Calculated properties

GGA-PBEsol predicts that KTiF5 [I212121, no. 24] has a density of 2.75 g/cm³. r2SCAN+U gives CaMn2F10 [C2] an energy of formation of -2.87 eV per atom. r2SCANh gives K2HgSiO4 [I-4, no. 82] a calculated band gap of 3.07 eV. HSE predicts that PbSc2O4 [Cmcm] has a calculated band gap of 3.59 eV. r²SCAN gives Na3Ag(PO4)2 [C2/m, no. 12] a density of 3.67 g/cm³ and a cohesive energy of 4.52 eV/atom. GGA-PBE gives Cr2B5 [P-6m2, no. 187] a volume of 7.6 Å³ per atom. r²SCAN predicts that Cr5O8 [F-43m, no. 216] has an energy of formation of -2.23 eV per atom. r2SCAN+rVV10 predicts that Mn2Pb15Se3 [R-3m] (remark: the magnetic order is undecided) has a net moment of 0.00 μB per atom. r2SCAN+rVV10 predicts that CsCuBr3 [C2221, no. 20] has a volume of 29.9 Å³ per atom. Experimentally, it has a volume of 30.98 Å³/atom (diffraction). GGA-PBE predicts that Cs3BO3 [P63/m] has a volume of 28.3 Å³ per atom. r2SCAN+U gives HgCo3O6 [C2/m] a net moment of 0.00 μB per atom. r2SCAN+rVV10 gives NdSn2Sb2 [Fmmm, no. 69] a density of 7.21 g/cm³, an energy above competing phases of 51 meV/atom and a states at Fermi level of 0.38 per eV per atom.